CaSnO3 (R3c) by rigid-ion Morse (force field) => mean atomic volume 12.6 Å3/atom [observed: CaSnO3 (Pm-3m): volume = 10.97 Å³/atom (diffraction)]
tetragonal PtRu (#141) by HSE06 => DOS near EF (about ±0.2 eV) 0.734 states/eV per atom, Fermi-surface average of vF 5.989 10⁵ m/s
Ag2ZnPbS4 (I-42m), at 3 GPa by PBEsol => mean atomic volume 22.0 Å3/atom
trigonal K2Nb3O9Rb (#156) by PBEsol => transverse sound velocity vt of the polycrystalline aggregate 2.947 km/s, Debye characteristic temperature from elastic data 419.0 K
tetragonal Mn3V2 (#139) by PBEsol => DOS near EF (about ±0.2 eV) 1.073 states/eV per atom, VRH shear modulus G 121.3 GPa, Young's modulus (Voigt–Reuss–Hill average) 316.5 GPa, elastic tensor component C11 492.1 GPa, elastic tensor component C12 162.5 GPa, elastic tensor component C13 157.3 GPa
trigonal GaNaTe2 (#164) by BEEF-vdW => mean atomic volume 28.7 Å3/atom
trigonal Pb2S3Sn (#164) by PET-OMAD-S (machine-learned potential) => VRH shear modulus G 25.35 GPa, Young's modulus (Voigt–Reuss–Hill average) 65.58 GPa, elastic tensor component C11 86.52 GPa, elastic tensor component C12 27.68 GPa, elastic tensor component C13 44.59 GPa, elastic tensor component C33 68.99 GPa
rhombohedral Ga3In2N7Sc2 (#160) by PBEsol => mean atomic volume 10.8 Å3/atom
tetragonal GeN4SnZn2 (#82), +1% uniaxial strain along [001], other dimensions held by r²SCAN => mean nearest-neighbor separation 1.944 Å, minimum first-shell distance around Zn 2.043 Å, longest Zn–X distance (X = first-shell neighbor) 2.065 Å
rhombohedral Cl6CuNa2Rh (#146) by PET-OMat-S+D3(BJ) (machine-learned potential) (remark: doubtful: it relaxed to a cell whose proportions differ from the given one's by over 8%) => lowest zone-center optical phonon frequency (negative if imaginary) 71.67 1/cm
Co3IrPt8 (C2/m) by PBEsol => DOS near EF (about ±0.4 eV) 1.172 states/eV per atom, near-EF spin polarization -29.66 %, VRH shear modulus G 115.2 GPa, Young's modulus (Voigt–Reuss–Hill average) 303.1 GPa, largest normal-mode wavenumber at the simulation cell's Brillouin-zone center 224.2 1/cm, largest on-site spin moment 1.996 μB
tetragonal B2CTe (#122) by LDA (remark: doubtful: the gap is so narrow that the bands may be crossed or inverted) => computed Eg 0.11 eV